Calculations on FeLa₂SiO₆ [P4/mmm] with MACE-MPA-0 (machine-learned potential) yield a C44 of 43.47 GPa, a Poisson's ratio (Voigt–Reuss–Hill average) of 0.338, a speed of sound (longitudinal, polycrystalline) of 6.230 km s⁻¹, a transverse sound velocity v_t of the polycrystalline aggregate of 3.083 km s⁻¹ and a θ_D^el of 455.4 K.
Calculations on PtRb₂Si₂ [P3̄m1] with PET-MAD-S 1.6 (machine-learned potential) yield an E_f of -0.1 eV per atom.
With GLLB-SC, we obtain for Zn₂SeTe [P3m1] (uniaxial [0001] strain of -3.6%) a reciprocal of the direction-averaged inverse hole effective mass of 0.301 mₑ.
Calculations on CdCoSb₂S₂ [Pm] with SevenNet-l3i5 (machine-learned potential) yield an E_f of -0.3 eV per atom.
With HSE06@PBE, we obtain for GeBi₂Sb₂Se₇ [P3m1] ((0001)-plane biaxial strain: -0.5%) (remark: doubtful: the step to a band edge, which was taken from another method's bands, may not hold here) a computed minimum direct energy gap of 0.350 eV.
Calculations on HfFeSe [F-43m] (-1.2% uniaxial strain along [111]) with PET-OMAD-S (machine-learned potential) yield a strain energy per atom of 0.940 meV atom⁻¹ and a uniaxial tensile stress (negative in compression) of -1.714 GPa.
Calculations on NbTaNaKO₆ [Pmmm] with HSE06@PBE yield a computed E_gap of 3.7 eV.
Calculations on Zn₈S₇Se [Pm] (uniaxial [010] strain of -1.5%) with GGA-PBE yield a volume of 20 Å³ per atom.
Calculations on SiGe [P2₁/m] ((001)-plane biaxial strain: +2.4%) with CHGNet 0.3.0 (machine-learned potential) (remark: without LO-TO splitting) yield a highest optical phonon frequency at Γ of 336 cm-1. When Si0.5Ge0.5 (diamond-type random alloy, Fd-3m) is measured, the highest zone-centre phonon is 490 cm⁻¹ (film, 300 K, Raman scattering).
Calculations on theta-Al2O3 [C2/m] with SCAN yield a reciprocal of the direction-averaged inverse hole effective mass of 3.889 mₑ.
With r2SCAN meta-GGA, we obtain for Nb₂CaBaO₆ [P4/mmm] (uniaxial [100] strain of +2.25%) a volume of 13 Å³ per atom.
With PBEsol+U, we obtain for zinc metasilicate [Imm2] (Imm2 before geometry optimization) a computed E_gap of 3.3 eV.